Calculated properties

Task: estimate the r2SCAN+U+rVV10 result for tetragonal Cl6 Cr1 K2 Mn1 in I4/m.
Answer: ΔH_f -1.81 eV atom⁻¹

Task: estimate the r2SCAN+rVV10 result for orthorhombic Fe1 Ta1 Te4 in Pmn21.
Answer: ΔH_f -0.25 eV atom⁻¹

Task: estimate the r²SCAN result for orthorhombic Ba1 Ca1 Ga3 in Cmcm.
Answer: ΔH_f -0.53 eV atom⁻¹

Task: estimate the r²SCAN result for Pd6Ag2Sn in C2/m.
Answer: ΔH_f -0.23 eV atom⁻¹

Q: What does r²SCAN give for triclinic Ca4 N4 Si1 in P-1?
A: The ΔH_f is -1.24 eV atom⁻¹.

Q: What does r²SCAN give for rhombohedral Au4 Ca1 Ga1 Mg2 in R-3m?
A: The ΔH_f is -0.53 eV atom⁻¹.

Q: What does r2SCAN+rVV10 give for orthorhombic Br5 Cu1 Mg1 Na2 in Cmc21?
A: The ΔH_f is -1.41 eV atom⁻¹.

Task: estimate the r²SCAN result for trigonal O6 Ru1 Sb1 Sr1 in P312.
Answer: ΔH_f -1.85 eV atom⁻¹

Q: What does r²SCAN give for NaAlCr2O8 in C2/m?
A: The ΔH_f is -2.19 eV atom⁻¹.

Q: What does r²SCAN give for monoclinic Mg1 O6 Pt1 Y2 in P21/c?
A: The ΔH_f is -2.78 eV atom⁻¹.

Task: estimate the r²SCAN result for Pd15Cu4Ag in P4/mmm.
Answer: ΔH_f -0.05 eV atom⁻¹

Q: What does r2SCAN+rVV10 give for tetragonal Mn1 Sn1 Te4 Tl2 in I-42m?
A: The ΔH_f is -0.39 eV atom⁻¹.

Q: What does r²SCAN give for Ca2ZrNbN4 in P2/m?
A: The ΔH_f is -1.57 eV atom⁻¹.

Task: estimate the r²SCAN result for rhombohedral Cs2 Cu3 F12 Zn1 in R-3m.
Answer: ΔH_f -2.26 eV atom⁻¹

Task: estimate the r²SCAN result for Y2RhPdGa4 in Amm2.
Answer: ΔH_f -0.85 eV atom⁻¹

Q: What does r²SCAN give for trigonal Al2 Cu4 Ti3 in P-3m1?
A: The ΔH_f is -0.29 eV atom⁻¹.

Task: estimate the r²SCAN result for trigonal Ge1 O6 Rh1 Sb1 in P-31c.
Answer: ΔH_f -1.38 eV atom⁻¹

Q: What does r²SCAN give for tetragonal Ba1 Ge2 Rh1 Sn1 in I4mm?
A: The ΔH_f is -0.59 eV atom⁻¹.

Q: What does r²SCAN give for AgHgF4 in I4/mcm?
A: The ΔH_f is -1.48 eV atom⁻¹.

Task: estimate the r²SCAN result for MoSCl in F-43m.
Answer: ΔH_f -1.10 eV atom⁻¹

Q: What does r²SCAN give for Ca2NiIr3As4 in P-4m2?
A: The ΔH_f is -0.64 eV atom⁻¹.

Task: estimate the r²SCAN result for tetragonal Co3 Ga2 Ti1 in P4/mmm.
Answer: ΔH_f -0.30 eV atom⁻¹

Task: estimate the r²SCAN result for tetragonal Co2 In1 Ir2 Ti2 Zn1 in P-4m2.
Answer: ΔH_f -0.52 eV atom⁻¹

Q: What does r2SCAN+U give for orthorhombic B1 Co1 Ni2 O5 in Pbam?
A: The ΔH_f is -1.66 eV atom⁻¹.

Task: estimate the r2SCAN+rVV10 result for orthorhombic Ca2 Ge1 Se3 in Immm.
Answer: ΔH_f -1.57 eV atom⁻¹

Task: estimate the r²SCAN result for hexagonal Ir2 La1 Ni3 in P6/mmm.
Answer: ΔH_f -0.40 eV atom⁻¹

Task: estimate the r²SCAN result for Ni3Sn in P63/mmc.
Answer: ΔH_f -0.13 eV atom⁻¹
Measurements on it find a formation enthalpy of -93.8 kJ/mol.

Q: What does r²SCAN give for monoclinic Ag2 Ca1 F8 Si1 in P2/m?
A: The ΔH_f is -2.83 eV atom⁻¹.

Q: What does r²SCAN give for cubic C1 Mn6 W6 in Fd-3m?
A: The ΔH_f is 0.06 eV atom⁻¹.

Task: estimate the r²SCAN result for CuInHfS4 in Imma.
Answer: ΔH_f -1.11 eV atom⁻¹

Q: What does r2SCAN+rVV10 give for triclinic C13H18N4O3S in P-1?
A: The ΔH_f is -0.22 eV atom⁻¹.

Q: What does r²SCAN give for LuAgSn in P-62m?
A: The ΔH_f is -0.53 eV atom⁻¹.